DFT results

At the r2SCAN level, antiperovskite NiMn$_{3}$N (space group Pm-3m, #221) shows a ρ of 6.75 g cm⁻³, an energy above the convex hull of competing phases of 53 meV per atom, a cohesive energy E$_{c}$ of 4.19 eV per atom and a density of states at the Fermi level of 0.56 per eV per atom.

At the r2SCAN level, Ti$_{8}$O$_{13}$ (titanium oxide) (space group R-3, #148) shows a ρ of 4.08 g cm⁻³, an energy above the convex hull of competing phases of 28 meV per atom and a cohesive energy E$_{c}$ of 6.72 eV per atom.

According to r2SCANh, Na$_{2}$PdH$_{4}$ (sodium palladium hydride) (space group I4/mmm, #139) has a formation energy from the elements of -0.34 eV per atom.

At the r2SCAN level, AlCr$_{2}$C MAX phase (space group P6$_{3}$/mmc, #194) shows a G-modulus of 134 GPa and a Young's modulus E of 317 GPa. As measured, it has a shear modulus of 116 GPa (211 MAX phase) and a Young's modulus of 245 GPa (polycrystal, ultrasonic speeds of sound).

According to r2SCAN, a (100) slab of TaVO$_{5}$ (tantalum vanadium oxide) (space group Pnma, #62) has an ionization energy of 8.55 eV.

At the r2SCAN with spin-orbit coupling in second variation level, intermetallic FeCo$_{3}$Ni$_{3}$ (space group P6$_{3}$/m, #176) shows an orbital moment m$_{L}$ of the most magnetic atom calculated with r²SCAN of 0.051 μ_B.

At the r2SCAN level, DyFeAl4 (space group Pmma) (remark: 4f moments left out) shows a max. atomic moment of 1.34 μ_B, a J$_{s}$ of 0.00 T, an absolute value of the spin polarization at E$_{F}$ of 0.00 % and a lowest energy among non-FM spin configurations, referenced to FM of -33 meV per magnetic atom.

According to HSE06, ZrMoO$_{5}$ (zirconium molybdenum oxide) (space group C2/c, #15) has a theoretical band gap of 3.57 eV.

According to r2SCAN, a (10-10) slab of ScMoSi (scandium molybdenum silicide) (space group P-62m, #189) has a surface energy per unit area of 2.06 J/m².

At the r2SCAN+DMFT at 600 K with a fixed double counting level, intermetallic MnOs (space group Pmma, #51) shows a magnetic-ion contribution to the states at the poorer edge of the DMFT gap (0 if there is no gap or a wide band sets it) of 0.00 %.

According to r2SCAN, CaCo$_{2}$Ge$_{2}$ (calcium cobalt germanide) (space group I4/mmm, #139) has a theoretical band gap of 0.00 eV.

According to HSE06, K3YSb2O6 (space group P-3m1) has a theoretical min. direct gap of 4.31 eV.